Mg(CO2)(SO4) [No. 44]
functional: DFT-r2SCAN
volume per atom: 13.2 Å³/atom

MnHfF6 [No. 148]
functional: DFT-r2SCAN
volume per atom: 16.0 Å³/atom

La2RuI2 [No. 164]
functional: r2SCAN+rVV10
volume per atom: 34.5 Å³/atom

La2BiI5 [No. 12]
functional: r2SCAN+D4
volume per atom: 40.1 Å³/atom

Mg2MnO3 [No. 36]
functional: r2SCAN+U
volume per atom: 12.3 Å³/atom

NiNb2O6 [P-31m]
functional: r2SCAN+U
volume per atom: 11.3 Å³/atom
observed: NiNb2O6 (Pbcn): volume 11.16 Å³/atom (diffraction)

TiMo2N3 [No. 164]
functional: DFT-PBE
volume per atom: 9.9 Å³/atom

LaRu3Si2 [P6/mmm]
functional: DFT-r2SCAN
volume per atom: 16.7 Å³/atom
observed: LaRu3Si2 (P63/m): volume 16.55 Å³/atom (diffraction)

CsTiF4 [No. 123]
functional: DFT-PBE
volume per atom: 18.3 Å³/atom
observed: CsTiF4 (P4/nmm): volume 16.91 Å³/atom (diffraction)

LaPtAs [No. 194]
functional: r2SCAN+rVV10
volume per atom: 22.3 Å³/atom

Al3VO6 [No. 2]
functional: r2SCAN+U
volume per atom: 8.9 Å³/atom

OsBeGe [No. 107]
functional: DFT-r2SCAN
volume per atom: 12.1 Å³/atom

C40 TaSi2
functional: DFT-PBE
volume per atom: 14.7 Å³/atom
observed: volume 14.47 Å³/atom (diffraction)

Rb2NaNiCl6 [No. 225]
functional: r2SCAN+rVV10
volume per atom: 24.6 Å³/atom

PrPt4B [No. 191]
functional: DFT-r2SCAN
volume per atom: 16.6 Å³/atom

α-Bi2O3 [P21/c]
functional: DFT-PBE
volume per atom: 17.3 Å³/atom
observed: volume 16.51 Å³/atom (diffraction)